Computed values

* Ge2BiSbSe6 (No. 146): optPBE-vdW volume per atom 29 A^3/atom
* Nb3Ru (No. 225): PBEsol volume per atom 16 A^3/atom
* AuSn (No. 139): PET-OMAD-S (machine-learned potential) volume per atom 23 A^3/atom [lab value: AuSn (P63/mmc): volume = 22.35 Å³/atom (diffraction)]
* Ni3Cu2Pt (No. 12): PBEsol volume per atom 12 A^3/atom
* CdV4GaC2 (P-6m2): r²SCAN+SOC volume per atom 12 A^3/atom
* Ti3Cu4Si2 (No. 189): PBEsol volume per atom 13 A^3/atom
* Al3B2As5 (No. 160): PBEsol volume per atom 19 A^3/atom
* RaF2 (radium fluoride) (No. 225): r²SCAN+SOC volume per atom 22 A^3/atom [lab value: volume = 21.65 Å³/atom (diffraction)]